DFT results

2H-carborundum (P6_3mc, hexagonal)
functional: rev-vdW-DF2
volume: 10.5 Å³ per atom
experiment: volume 10.34 Å³/atom (diffraction)

trigonal VReS3Se (P3m1, trigonal)
functional: DFT-LDA
remark: doubtful
volume: 16.6 Å³ per atom